Simulation summary

[SCAN] monoclinic AlB2N2P (Cm, monoclinic), neutral vacant phosphorus site (Vac_P), 36-atom cell: theoretical largest Eg near the Fermi energy = 0.977 eV, theoretical occupied-unoccupied gap = 0.000 eV
[rSCAN] monoclinic Ga3AsP2 (P2_1, monoclinic): theoretical largest Eg near the Fermi energy = 1.475 eV, theoretical occupied-unoccupied gap = 1.475 eV
[PBE] α-silicon nitride, boron dopant on a silicon site (B_Si) (site 2 of 2), 1 in 12: theoretical largest Eg near the Fermi energy = 4.518 eV, theoretical occupied-unoccupied gap = 0.000 eV [expt.: undoped Si3N4 (P31c): optical gap 5.6 eV (powder, diffuse reflectance edge)]
[r2SCAN+D3(BJ)] trigonal Ga4TeSe2S (P3m1, trigonal), neutral interstitial sulfur (S_i), 32-atom cell: theoretical largest Eg near the Fermi energy = 0.805 eV, theoretical occupied-unoccupied gap = 0.805 eV
[PBE] HfZrGe2O8 (I-4m2), neutral Ge vacancy (site 2 of 2), 36-atom cell: theoretical largest Eg near the Fermi energy = 3.071 eV, theoretical occupied-unoccupied gap = 0.000 eV
[PBE] orthorhombic SnPN3 (Amm2, orthorhombic), neutral copper at an interstitial site (Cu_i), 30-atom cell: theoretical largest Eg near the Fermi energy = 1.731 eV, theoretical occupied-unoccupied gap = 0.000 eV
[HSE06] monoclinic lead tungstate (PbWO4) (C2/c, monoclinic): theoretical largest Eg near the Fermi energy = 4.181 eV, theoretical occupied-unoccupied gap = 4.181 eV [expt.: PbWO4 (I41/a): optical gap 4.3 eV (exciton peak from polarized reflectivity)]
[HSE06] tetragonal Cd2HgS3 (I-4m2, tetragonal), under +1% of biaxial strain in the (001) plane: theoretical largest Eg near the Fermi energy = 1.494 eV, theoretical occupied-unoccupied gap = 1.494 eV